Computed values

Ga$_{4}$B$_{2}$As$_{3}$Sb$_{3}$ [P3m1], (0001) biaxial strain, ε$_{∥}$ = +1.5%, ε$_{⊥}$ = 0 by r²SCAN -> softest optical mode frequency at q = 0 (negative if unstable) 35.96 1/cm
Al$_{3}$Cu$_{3}$NbTa [P4mm], (001) biaxial strain, ε$_{∥}$ = +3%, ε$_{⊥}$ = 0 by HSE -> softest optical mode frequency at q = 0 (negative if unstable) 102.0 1/cm
SnCoCa [P4/nmm] by GGA-PBEsol -> softest optical mode frequency at q = 0 (negative if unstable) 70.77 1/cm
Ag$_{2}$KSb [Fm$\bar{3}$m] by GGA-PBEsol -> softest optical mode frequency at q = 0 (negative if unstable) 49.34 1/cm
InRbS$_{2}$ [I4/mcm] by PET-OMAD-S (machine-learned potential) -> softest optical mode frequency at q = 0 (negative if unstable) 61.63 1/cm
GaB$_{2}$N$_{2}$P [I$\bar{4}$m2], pressure: 3 GPa by GGA-PBEsol -> softest optical mode frequency at q = 0 (negative if unstable) 221.5 1/cm, lattice thermal conductivity at 300 K, averaged over x, y and z 61.15 W/m-K, κ$_{ph}$(300 K) perpendicular to the c axis 72.17 W/m-K, direction-averaged lattice contribution to the thermal conductivity at 300 K with every element isotopically pure 65.36 W/m-K
ordered CsSrSb$_{0.5}$As$_{0.5}$ [P4mm] by PET-OMAD-S (machine-learned potential) -> softest optical mode frequency at q = 0 (negative if unstable) 22.14 1/cm
ordered AgCl$_{0.75}$Br$_{0.25}$ [I$\bar{4}$2m], +0.75% axial strain in the [001] direction by GGA-PBEsol -> softest optical mode frequency at q = 0 (negative if unstable) 16.01 1/cm
epsilon-indium monoselenide [P$\bar{6}$m2] by r2SCAN+D3(BJ) -> softest optical mode frequency at q = 0 (negative if unstable) 17.61 1/cm
Ga$_{6}$Ir$_{2}$CeLa [Amm2], (001)-plane biaxial strain: +1% by r²SCAN -> softest optical mode frequency at q = 0 (negative if unstable) 50.66 1/cm
SiGe [Imm2], -1.6% biaxial strain in the (001) plane by GFN1-xTB (tight binding) -> softest optical mode frequency at q = 0 (negative if unstable) 78.85 1/cm
ordered ZrS$_{0.5}$Se$_{0.5}$Te [P3m1], +1% axial strain in the [11$\bar{2}$0] direction by rVV10 -> softest optical mode frequency at q = 0 (negative if unstable) 23.67 1/cm
Ni5Al [Cmmm] by MACE-MPA-0 (machine-learned potential) -> softest optical mode frequency at q = 0 (negative if unstable) 166.5 1/cm
chalcopyrite cadmium silicon phosphide, +1.5% axial strain in the [100] direction by r²SCAN -> softest optical mode frequency at q = 0 (negative if unstable) 69.54 1/cm
thallium aluminum molybdate [P$\bar{3}$m1] by GGA-PBEsol -> softest optical mode frequency at q = 0 (negative if unstable) 26.87 1/cm
ordered In$_{0.5}$Ga$_{0.25}$Al$_{0.25}$P [Pm], -3% axial strain in the [010] direction by LDA -> softest optical mode frequency at q = 0 (negative if unstable) 48.38 1/cm
antifluorite lithia, (110)-plane biaxial strain: +2.4% by r²SCAN -> softest optical mode frequency at q = 0 (negative if unstable) 397.4 1/cm, average high-frequency dielectric constant 2.744, long-wavelength refractive index n$_{∞}$ averaged over polarisation directions 1.657 [experiment: unstrained Li2O (Fm-3m): electronic permittivity 2.68 (infrared reflectivity); unstrained Li2O (cubic, Fm-3m): refractive index 1.644 (at 589 nm, 298 K)]
Cs$_{3}$H$_{2}$F [Immm] by SevenNet-l3i5 (machine-learned potential) -> softest optical mode frequency at q = 0 (negative if unstable) -40.39 1/cm
AlMoNbW [P4mm] by GGA-PBEsol -> softest optical mode frequency at q = 0 (negative if unstable) 127.0 1/cm, basal-plane ρ$_{e}$-ph at 300 K 64.59 μΩ-cm, 300 K lattice-scattering resistivity along c 66.00 μΩ-cm, λ 1.172, average distance an electron travels between collisions at 300 K 1.710 nm
cubic aluminium phosphide, (111)-plane biaxial strain: -1.5% by GGA-PBEsol -> softest optical mode frequency at q = 0 (negative if unstable) 442.8 1/cm, average high-frequency dielectric constant 8.293, lattice thermal conductivity at 300 K, averaged over x, y and z 84.38 W/m-K, κ$_{ph}$(300 K) perpendicular to the c axis 84.01 W/m-K, lattice thermal conductivity parallel to c (300 K) 85.14 W/m-K, direction-averaged lattice contribution to the thermal conductivity at 300 K with every element isotopically pure 84.38 W/m-K [experiment: unstrained AlP (F-43m): electronic permittivity 7.54, thermal conductivity 0.9 W/(cm K) (300 K); unstrained AlP (sphalerite, F-43m): thermal conductivity 92 W/(m K) (300 K)]
ordered Ga$_{0.5}$Al$_{0.5}$Sb [Pmn2$_{1}$] by LDA -> softest optical mode frequency at q = 0 (negative if unstable) 40.66 1/cm
VTlCs$_{2}$Se$_{4}$ [I$\bar{4}$2m] by MACE-MPA-0+D3(BJ) (machine-learned potential) -> softest optical mode frequency at q = 0 (negative if unstable) 26.64 1/cm
gahnite (zinc aluminate), -1.5% axial strain in the [111] direction by r2SCAN+D3(BJ) -> softest optical mode frequency at q = 0 (negative if unstable) 195.8 1/cm, average high-frequency dielectric constant 3.209, long-wavelength refractive index n$_{∞}$ averaged over polarisation directions 1.791, extraordinary minus ordinary refractive index -0.010 [experiment: unstrained ZnAl2O4 (gahnite (spinel), Fd-3m): refractive index 1.805 (at 589 nm, natural mineral)]
Ga$_{2}$Ru [Fddd] by GGA-PBEsol -> softest optical mode frequency at q = 0 (negative if unstable) 76.63 1/cm